Computed values

r2SCAN+rVV10 predicts that Ba$_2$Ge (Pnma, orthorhombic) has a theoretical minimum direct band gap of 0.15 eV. Experimentally, GaO(OH) (α, Pnma) has an optical gap of 5.27 eV (direct allowed transition, sol-gel dip-coated film on quartz, UV-VIS absorption). HSE06 hybrid DFT predicts that GaO(OH) (R3m, rhombohedral) has a theoretical minimum direct band gap of 5.80 eV. r2SCAN meta-GGA predicts that Li2TeO4 (P2/c) has a theoretical minimum direct band gap of 3.16 eV. In experiments on TlBr (CsCl structure, Pm-3m), the smallest direct gap is 3.02 eV (4.2 K, X6+ to X6-). In experiments on TlBr (cubic, Pm-3m), the band gap is 2.68 eV (298 K). HSE06 hybrid DFT predicts that rock-salt TlBr (Fm-3m) has a theoretical minimum direct band gap of 2.87 eV and a theoretical E$_{gap}$ with SO coupling of 2.62 eV. HSE06 hybrid DFT gives ZnWS4 (I-4) a theoretical minimum direct band gap of 1.92 eV. HSE06 hybrid DFT predicts that Be9Te6Se2Br2 (Cmm2) has a theoretical minimum direct band gap of 2.89 eV. HSE06 hybrid DFT predicts that Sr2OI2 (Ibam) has a theoretical minimum direct band gap of 4.45 eV. HSE06 hybrid DFT predicts that Cs$_2$Cd$_2$O$_3$ (C2/m, monoclinic) has a theoretical minimum direct band gap of 2.33 eV. r2SCAN+rVV10 predicts that Li$_6$WN$_4$ (P4$_2$/nmc, tetragonal) has a theoretical minimum direct band gap of 3.61 eV. r2SCAN meta-GGA gives RbY(SO$_4$)$_2$ (P-3m1, trigonal) a theoretical minimum direct band gap of 5.94 eV. HSE06 hybrid DFT gives ordered AuI$_{0.5}$Cl$_{0.5}$ (Cmme, orthorhombic) a theoretical minimum direct band gap of 2.33 eV. r2SCAN meta-GGA predicts that Al3BO6 (Pnma) has a theoretical minimum direct band gap of 6.66 eV. HSE06 hybrid DFT gives GaAlWO$_6$ (P4$_2$nm, tetragonal) a theoretical minimum direct band gap of 2.90 eV. Experimentally, GeSe0.5S0.5 (alloy, Pnma) has a smallest direct gap of 1.38 eV (polarised absorption and photoreflectance). HSE06 hybrid DFT predicts that ordered GeSe$_{0.5}$S$_{0.5}$ (Pmc2$_1$, orthorhombic) has a theoretical minimum direct band gap of 1.62 eV. HSE06 hybrid DFT predicts that tetragonal Na3SbS4 (P-421c) has a theoretical minimum direct band gap of 3.10 eV. HSE06 hybrid DFT predicts that CsScMo2O8 (P-3m1) has a theoretical minimum direct band gap of 5.20 eV. HSE06 hybrid DFT gives CuAcO2 (Pnma, No. 62) a theoretical minimum direct band gap of 3.90 eV. HSE06 hybrid DFT gives SrHgO$_2$ (R-3m, rhombohedral) a theoretical minimum direct band gap of 4.20 eV. HSE06 hybrid DFT gives Rb2AgSbCl6 (P21/c) a theoretical minimum direct band gap of 3.84 eV. HSE06+D3 gives Pb$_2$HfO$_6$ (P4$_2$/mnm, tetragonal) a theoretical minimum direct band gap of 2.42 eV, a D$_{calc}$ of 9.66 g cm⁻³ and an E$_{compound}$ − E$_{competing}$ phases of 42 meV/atom.